DFT results

1. SnPb2TeO4Br2 in Amm2, -2.4% biaxial strain in the (100) plane: DFT-HSE06 theoretical bandgap energy 2.16 eV
2. LaTaN<sub>2</sub>O in Fmmm, #69, ε<sub>biax</sub> = +0.5% in the (100) plane: B3PW91 theoretical bandgap energy 2.00 eV [experiment: unstrained LaTaN2O (perovskite): optical gap = 2.0 eV (powder, 298 K, diffuse reflectance onset)]
3. Hf<sub>3</sub>SnO<sub>8</sub> in R-3m, #166, under 15 GPa pressure: WC theoretical bandgap energy 3.21 eV
4. As<sub>2</sub>SO<sub>2</sub> in C2, #5, ε<sub>biax</sub> = +1.5% in the (001) plane: rev-vdW-DF2 theoretical bandgap energy 2.34 eV
5. AlB<sub>4</sub>N<sub>5</sub> in I-4, #82: DFT (LDA) theoretical bandgap energy 3.86 eV
6. CdMoF<sub>6</sub> in R-3, #148, ε<sub>biax</sub> = +0.8% in the (0001) plane: PBEsol0 theoretical bandgap energy 2.96 eV
7. Na<sub>2</sub>Pt<sub>4</sub>SeS<sub>5</sub> in Cm, #8: DFT-HSE06 theoretical bandgap energy 1.84 eV
8. HfSiC<sub>2</sub> in R3m, #160, +2.25% uniaxial strain parallel to [0001]: mTASK theoretical bandgap energy 1.25 eV
9. CClF<sub>3</sub> in Cmc2<sub>1</sub>, #36, under 1.5 GPa pressure: r2SCAN+rVV10 theoretical bandgap energy 7.15 eV
10. CsAgF<sub>4</sub> in P4/mmm, #123: MS-PBEl theoretical bandgap energy 0.00 eV
11. AlMo<sub>5</sub> in Cmmm, #65, ε<sub>biax</sub> = +0.75% in the (010) plane: DFT-PBEsol theoretical bandgap energy 0.00 eV
12. InSe in C2/m, #12, uniaxially strained by +2% along [100], zero transverse strain: HSE06+D3 theoretical bandgap energy 1.95 eV [experiment: unstrained InSe (phase not stated): band gap = 1.3 eV (300 K)]
13. Mg<sub>2</sub>SiO<sub>4</sub> in P-3m1, #164, ε<sub>biax</sub> = -0.8% in the (0001) plane: MS2 theoretical bandgap energy 5.32 eV [experiment: unstrained Mg2SiO4 (Pnma): optical gap = 8.4 eV (optical absorption and reflectivity)]
14. cubic BaTiO<sub>3</sub>, applied [001]–[110] shear of +3%: DFT-r2SCAN theoretical bandgap energy 2.10 eV [experiment: unstrained BaTiO3 (Pm-3m): band gap = 3.41 eV (thermal gap from high-temperature equilibrium conductivity (above 600 C), conductivity minimum vs PO2)]
15. Os4FeGa5 in P4/mmm, +1.6% biaxial strain in the (110) plane, other dimensions held: DFT-r2SCAN theoretical bandgap energy 0.00 eV
16. GeSi<sub>5</sub> in C222, #21, ε<sub>biax</sub> = +3% in the (001) plane: evGW0@r2SCAN theoretical bandgap energy 0.62 eV